{"formula": "Al2PN", "sg": "P-4m2, tetragonal", "xc": "DFT-PBE", "D(E) averaged from about 0.4 eV below to about 0.4 eV above EF [states/eV per atom]": 0.087}
{"formula": "BaSn5", "sg": "P6/mmm", "xc": "r²SCAN+D3(BJ)", "remark": "doubtful", "D(E) averaged from about 0.4 eV below to about 0.4 eV above EF [states/eV per atom]": 0.401}
{"formula": "Ge2PbC3", "sg": "P3m1, trigonal", "case": "tin substituting for germanium (site 2 of 2), 1 in every 8 substituted", "xc": "DFT-PBEsol", "D(E) averaged from about 0.4 eV below to about 0.4 eV above EF [states/eV per atom]": 0.185}
{"formula": "orthorhombic OsB2", "sg": "Pmmn", "case": "neutral B interstitial, 24-atom cell", "xc": "rSCAN", "D(E) averaged from about 0.4 eV below to about 0.4 eV above EF [states/eV per atom]": 0.216}
{"formula": "TaW2MoN4", "sg": "P3m1, trigonal", "case": "neutral tungsten-on-molybdenum antisite defect, supercell size: 32 atoms", "xc": "DFT (LDA)", "D(E) averaged from about 0.4 eV below to about 0.4 eV above EF [states/eV per atom]": 0.345}
{"formula": "TaWO4", "sg": "Cmmm, orthorhombic", "case": "bromine substituting for oxygen (next to 2 Ta and 1 W), 6.25% Br substitution", "xc": "DFT-PBEsol", "remark": "doubtful: a reported test of magnetic order or of stability may not show what is said of it", "D(E) averaged from about 0.4 eV below to about 0.4 eV above EF [states/eV per atom]": 0.498}
{"formula": "Hf6C5", "sg": "C2/m, monoclinic", "xc": "DFT-PBE", "D(E) averaged from about 0.4 eV below to about 0.4 eV above EF [states/eV per atom]": 0.230}
{"formula": "TaPbS2", "sg": "P63/mmc", "case": "neutral Ta-on-Pb antisite, 32-atom cell", "xc": "DFT-PBEsol", "D(E) averaged from about 0.4 eV below to about 0.4 eV above EF [states/eV per atom]": 0.442}
{"formula": "shandite-type Co3Pb2S2", "sg": "R-3m", "xc": "DFT-r2SCAN", "D(E) averaged from about 0.4 eV below to about 0.4 eV above EF [states/eV per atom]": 0.392, "spin polarization around the Fermi energy [%]": -50.19, "maximum local spin moment [μ_B]": 1.369}
{"formula": "TaSiAs", "sg": "P4/nmm", "case": "neutral As interstitial, 24-atom cell", "xc": "DFT-PBEsol", "D(E) averaged from about 0.4 eV below to about 0.4 eV above EF [states/eV per atom]": 0.336}
{"formula": "Sn9Si7", "sg": "Cmm2, orthorhombic", "case": "boron substituting for silicon (site 4 of 4), 7.14% B substitution", "xc": "PBEsol+D3(BJ)", "D(E) averaged from about 0.4 eV below to about 0.4 eV above EF [states/eV per atom]": 0.120}
{"formula": "W", "sg": "Im-3m", "case": "neutral W vacancy, 32-atom cell", "xc": "DFT-PBEsol", "D(E) averaged from about 0.4 eV below to about 0.4 eV above EF [states/eV per atom]": 0.472}
{"formula": "NbTeSe", "case": "freestanding sheet", "xc": "DFT-PBE", "remark": "doubtful", "D(E) averaged from about 0.4 eV below to about 0.4 eV above EF [states/eV per atom]": 0.638}
{"formula": "CuCr2Se4", "sg": "I41/amd, tetragonal", "case": "silver substituting for copper, 1 in every 4 substituted", "xc": "AM05", "D(E) averaged from about 0.4 eV below to about 0.4 eV above EF [states/eV per atom]": 0.362, "spin polarization around the Fermi energy [%]": 66.39, "cell spin magnetic moment [μ_B]": 20.52, "maximum local spin moment [μ_B]": 2.816}
{"formula": "Mg2SnCdSe4", "sg": "P4/mmm, tetragonal", "case": "chlorine substituting for selenium (next to 4 Cd and 2 Mg), 6.25% Cl substitution", "xc": "DFT-PBE", "D(E) averaged from about 0.4 eV below to about 0.4 eV above EF [states/eV per atom]": 0.111}
{"formula": "GeFe2O4", "sg": "I41/amd, tetragonal", "xc": "vdW-DF2", "D(E) averaged from about 0.4 eV below to about 0.4 eV above EF [states/eV per atom]": 0.446, "spin polarization around the Fermi energy [%]": -99.62, "maximum local spin moment [μ_B]": 3.528, "experiment": "GeFe2O4 (Fd-3m): ordered moment 4.05 μB (for Fe, the largest amplitude of a modulated moment, at 1.8 K, by neutron diffraction, on a powder)"}
{"formula": "Pt3Ni5Si8", "sg": "Pm", "xc": "DFT (LDA)", "D(E) averaged from about 0.4 eV below to about 0.4 eV above EF [states/eV per atom]": 0.306}
{"formula": "delta-Pd2Al3", "sg": "P-3m1", "case": "neutral B interstitial, 30-atom cell", "xc": "DFT-PBE", "D(E) averaged from about 0.4 eV below to about 0.4 eV above EF [states/eV per atom]": 0.266}
{"formula": "IrCoGeSi", "sg": "P21, monoclinic", "case": "neutral silicon vacancy, supercell size: 32 atoms", "xc": "DFT-PBEsol", "D(E) averaged from about 0.4 eV below to about 0.4 eV above EF [states/eV per atom]": 0.580, "spin polarization around the Fermi energy [%]": -20.28, "cell spin magnetic moment [μ_B]": 3.024, "maximum local spin moment [μ_B]": 0.520}
{"formula": "TiMo2", "sg": "Fmmm", "case": "Zr substituting for Ti, 8.33% Zr", "xc": "AM05", "D(E) averaged from about 0.4 eV below to about 0.4 eV above EF [states/eV per atom]": 0.956}
{"formula": "WVS4", "sg": "P-6m2", "xc": "DFT-PBEsol", "D(E) averaged from about 0.4 eV below to about 0.4 eV above EF [states/eV per atom]": 0.343, "spin polarization around the Fermi energy [%]": -13.45, "maximum local spin moment [μ_B]": 0.501}
{"formula": "Ag9In2Sn", "sg": "P2/m, monoclinic", "xc": "DFT-PBEsol", "D(E) averaged from about 0.4 eV below to about 0.4 eV above EF [states/eV per atom]": 0.293}
{"formula": "TiNbMoSi6", "sg": "P2, monoclinic", "case": "neutral molybdenum vacancy, supercell size: 36 atoms", "xc": "DFT-PBEsol", "D(E) averaged from about 0.4 eV below to about 0.4 eV above EF [states/eV per atom]": 0.327}
{"formula": "δ-MoN", "sg": "P63mc, hexagonal", "case": "indium substituting for molybdenum (site 1 of 2), 1 in every 16 substituted", "xc": "DFT (LDA)", "D(E) averaged from about 0.4 eV below to about 0.4 eV above EF [states/eV per atom]": 0.403}
{"formula": "Co3S4", "sg": "I41/amd, tetragonal", "case": "aluminum substituting for cobalt (6-fold site), 1 in every 12 substituted", "xc": "DFT-PBEsol", "remark": "doubtful", "D(E) averaged from about 0.4 eV below to about 0.4 eV above EF [states/eV per atom]": 0.650}
{"formula": "Nb", "sg": "Im-3m", "case": "neutral Nb vacancy, 32-atom cell", "xc": "DFT-PBE", "remark": "doubtful", "D(E) averaged from about 0.4 eV below to about 0.4 eV above EF [states/eV per atom]": 1.281}
{"formula": "FePtPdNi", "sg": "Pmmm, orthorhombic", "xc": "DFT-PBEsol", "D(E) averaged from about 0.4 eV below to about 0.4 eV above EF [states/eV per atom]": 0.984, "spin polarization around the Fermi energy [%]": -53.60, "maximum local spin moment [μ_B]": 3.123}
{"formula": "GeSi3C3Sn", "sg": "P3m1, trigonal", "case": "neutral interstitial copper atom, supercell size: 32 atoms", "xc": "LAK", "D(E) averaged from about 0.4 eV below to about 0.4 eV above EF [states/eV per atom]": 0.118}
{"formula": "HfB2", "sg": "P-3m1, trigonal", "case": "neutral interstitial nitrogen atom, supercell size: 54 atoms", "xc": "DFT-r2SCAN", "D(E) averaged from about 0.4 eV below to about 0.4 eV above EF [states/eV per atom]": 0.113}
{"formula": "GaSnTe2", "sg": "P4/mmm, tetragonal", "case": "neutral gallium vacancy, supercell size: 32 atoms", "xc": "DFT-PBEsol", "D(E) averaged from about 0.4 eV below to about 0.4 eV above EF [states/eV per atom]": 0.453}
{"formula": "GaAl7", "sg": "Cmmm, orthorhombic", "case": "tin substituting for gallium, 1 in every 4 substituted", "xc": "DFT-PBE", "D(E) averaged from about 0.4 eV below to about 0.4 eV above EF [states/eV per atom]": 0.387}
{"formula": "Al2B4P3N3", "sg": "C2, monoclinic", "xc": "RPBE", "remark": "doubtful", "D(E) averaged from about 0.4 eV below to about 0.4 eV above EF [states/eV per atom]": 0.186}